Computed values

Task: estimate the DFT (PBE) result for the ruthenium cobalt nickel silicide RuCoNiSi<sub>6</sub> (space group P3m1, trigonal).
Answer: heat of formation -0.4 eV/atom

Q: What does DFT (r2SCAN) give for Ag3Cu2NiPb2 (space group Amm2)?
A: The density of states within about 0.2 eV of the Fermi energy is 0.366 states/eV per atom.

Task: estimate the PBE+U result for the manganese lead bismuth oxide Mn<sub>2</sub>Pb<sub>5</sub>BiO<sub>10</sub> (space group I4/mmm, tetragonal).
Answer: unit cell dimension a 5.486 angstrom and cell length c 18.02 angstrom

Q: What does LAK give for Mg<sub>5</sub>S<sub>4</sub>Te (space group R-3m, rhombohedral)?
A: The theoretical E<sub>g</sub> (direct) is 2.026 eV.

Q: What does revPBE give for PbGe2SnTe5 (space group P3m1) (+1% biaxial strain in the (0001) plane) (remark: doubtful)?
A: The density of states within about 0.2 eV of the Fermi energy is 0.466 states/eV per atom.

Task: estimate the MACE-MPA-0 (machine-learned potential) result for orthorhombic iron disulphide.
Answer: average volume per atom 13 Å³ per atom
When it is measured, the volume is 13.61 Å³/atom (diffraction).

Task: estimate the SevenNet-0 (machine-learned potential) result for the gold iron telluride AuFeTe<sub>2</sub> (space group Cm, monoclinic) (+1.5% uniaxial strain parallel to [100]) (remark: doubtful).
Answer: total energy per atom referenced to zero strain 0.473 meV/atom and uniaxial stress σ (positive in tension) 0.363 GPa

Q: What does DFT (PBE) give for the zirconium niobium nitride ZrNb<sub>5</sub>N<sub>6</sub> (space group Cmmm, orthorhombic)?
A: The density of states within about 0.4 eV of the Fermi energy is 0.459 states/eV per atom.

Task: estimate the DFT (PBEsol) result for YSc2AlN4 (space group C2) (+1.5% biaxial strain in the (100) plane) (remark: doubtful: the gap is so narrow that the bands may be inverted).
Answer: electron effective mass m* 0.20 mₑ

Q: What does DFT (r2SCAN) give for Ga<sub>3</sub>NPAs (space group P3m1, trigonal) (under biaxial strain of +2.4% in the (11-20) plane)?
A: The density of states within about 0.2 eV of the Fermi energy is 0.075 states/eV per atom.

Q: What does DFT (PBEsol) give for 14H-carborundum (-0.8% uniaxial strain parallel to [11-20])?
A: The total energy per atom referenced to zero strain is 0.984 meV/atom and the uniaxial stress σ (positive in tension) is -3.779 GPa.

Q: What does DFT (PBE) give for HfZrO4 (space group P-4m2) (-1% uniaxial strain along [100]) (remark: doubtful)?
A: The direction-averaged hole mass m<sub>h</sub> (harmonic mean) is 1.253 mₑ.

Q: What does SevenNet-0 (machine-learned potential) give for FeNiTe2 (space group P-3m1) (-3.6% biaxial strain in the (11-20) plane)?
A: The average volume per atom is 18 Å³ per atom.

Q: What does DFT (PBEsol) give for Co2PdFe (space group P21/m)?
A: The shortest Fe nearest-neighbour distance is 2.429 angstrom and the longest center-to-vertex distance in the Fe coordination polyhedron is 2.672 angstrom.

Q: What does MACE-MPA-0 (machine-learned potential) give for LiInFe4O8 (space group F-43m) (remark: not the ground state; without LO-TO splitting)?
A: The highest-frequency Γ mode without LO–TO splitting is 614 cm⁻¹.

Q: What does WC give for KGaSiO<sub>4</sub> (space group P6<sub>3</sub>, hexagonal) (remark: doubtful: it includes the strain energy of another functional's geometry)?
A: The heat of formation is -2.4 eV/atom.

Task: estimate the optB88-vdW result for strontium dicarbide-II (space group C2/c, monoclinic) (-2% uniaxial strain parallel to [001]) (remark: doubtful).
Answer: direction-averaged hole mass m<sub>h</sub> (harmonic mean) 4.015 mₑ

Task: estimate the MACE-MPA-0 (machine-learned potential) result for the cobalt platinum boride CoPtB (space group Ima2, orthorhombic).
Answer: lowest optical-branch frequency at the BZ center (negative for an imaginary mode) 62.72 cm⁻¹

Task: estimate the PET-OMat-S (machine-learned potential) result for wurtzite boron monoarsenide (space group P6<sub>3</sub>mc, hexagonal).
Answer: heat of formation 0.0 eV/atom

Q: What does DFT (LDA) give for the hafnium ruthenium iridium oxide HfRu<sub>2</sub>IrO<sub>8</sub> (space group C2/m, monoclinic)?
A: The average volume per atom is 11 Å³ per atom.

Task: estimate the DFT (LDA) result for InGaAl2S6 (space group Cm).
Answer: average volume per atom 23 Å³ per atom

Task: estimate the DFT (PBEsol) result for Pb2CuTeO6 (space group I4/m) (+1% biaxial strain in the (001) plane).
Answer: net magnetization 0.1 μB/atom

Q: What does DFT (PBEsol) give for C16 Zr<sub>2</sub>Ni?
A: The density of states within about 0.2 eV of the Fermi energy is 1.065 states/eV per atom.

Q: What does HSE06@PBE give for cadmium gallium sulfide (CdGa<sub>2</sub>S<sub>4</sub>) (space group Fd-3m, cubic) (-1.2% uniaxial strain parallel to [001])?
A: The theoretical E<sub>g</sub> (direct) is 2.569 eV.
In the lab, unstrained CdGa2S4 (thiogallate, I-4) shows a smallest direct gap of 3.25 eV (300 K, forbidden transition, optical).

Q: What does DFT (PBEsol) give for intermetallic LaNi<sub>3</sub> (space group R-3m, rhombohedral) (+2% uniaxial strain parallel to [1-100]) (remark: doubtful)?
A: The density of states within about 0.4 eV of the Fermi energy is 0.824 states/eV per atom.

Task: estimate the SevenNet-0 (machine-learned potential) result for the tungsten antimonide W<sub>3</sub>Sb<sub>7</sub> (space group Im-3m, cubic).
Answer: heat of formation 0.1 eV/atom

Q: What does DFT (PBEsol) give for γ-magnesium dihydride (space group Pbcn, orthorhombic) (relaxed from Pca21)?
A: The static k value is 12.

Task: estimate the MACE-MPA-0 (machine-learned potential) result for KNbO3 (space group Amm2) (started as Pm).
Answer: heat of formation -2.6 eV/atom
When it is measured, the formation enthalpy is -1336 kJ/mol (orthorhombic perovskite, powder, 298 K, oxide melt solution calorimetry with thermochemical cycle).

Q: What does HSEsol give for a two-dimensional (2D) nanosheet of tungsten telluride (WTe<sub>2</sub>) (in-plane strain: -1%, biaxial) (remark: doubtful: the step to a band edge, which was taken from another method's bands, may not hold here)?
A: The theoretical energy gap is 1.7 eV.

Task: estimate the DFT (LDA) result for silver tantalate (AgTaO<sub>3</sub>) (space group R-3c, rhombohedral) (-0.75% uniaxial strain parallel to [0001]).
Answer: average volume per atom 12 Å³ per atom
In experiments on unstrained AgTaO3 (R3c), the volume is 12.10 Å³/atom (diffraction).

Task: estimate the PBE+U result for the thallium nickel fluoride Tl<sub>4</sub>NiF<sub>7</sub> (space group F-43m, cubic).
Answer: unit cell dimension a 10.41 angstrom

Q: What does DFT (r2SCAN) give for the tantalum niobium molybdenum phosphide TaNbMo<sub>2</sub>P<sub>4</sub> (space group Amm2, orthorhombic) (under biaxial strain of +3% in the (001) plane)?
A: The unit cell dimension a is 3.376 angstrom, the lattice constant b is 6.690 angstrom, the cell length c is 11.12 angstrom, the mass density is 7.799 g/cm^3, the average nearest-neighbor distance ⟨d<sub>NN</sub>⟩ is 2.506 angstrom and the shortest Nb nearest-neighbour distance is 2.547 angstrom.